DFT results

| crystal | symmetry | case | theory | volume [Å3/atom] | expt. |
|---|---|---|---|---|---|
| Sr2CdMoO6 (strontium cadmium molybdenum oxide) | I4/m | - | SevenNet-0 (machine-learned potential) | 14.1 | - |
| Al4Sb3As | P21 | - | r2SCAN meta-GGA | 25.5 | - |
| Cs2NiF5 (cesium nickel fluoride) | P4/mmm | - | HSE06 hybrid DFT | 21.5 | - |
| ScTiSnN (scandium titanium tin nitride) | P-3m1 | - | DFT (PBEsol) | 15.3 | - |
| AlB2P3 | P3m1 | +1.5% strain applied along the [0001] axis | DFT (PBEsol) | 14.3 | - |
| Cd3Mg3S2Se4 | P3m1 | - | r2SCAN meta-GGA | 26.4 | - |
| NaLi3Be2S4 (sodium lithium beryllium sulfide) | Cm | - | DFT (PBEsol) | 15.4 | - |
| zinc blende lead(II) telluride | - | - | BLYP | 52.5 | PbTe (Fm-3m): volume = 33.90 Å³/atom (diffraction) |
| TiWTaC3 | Imm2 | - | SevenNet-l3i5 (machine-learned potential) | 10.7 | - |
| MgScIrSn | F-43m | - | DFT (PBEsol) | 17.4 | - |
| Li2GeSe3 | Cc | - | r2SCAN meta-GGA | 23.8 | - |
| intermetallic CaY2Cu2Au | I4mm | - | DFT (PBEsol) | 21.4 | - |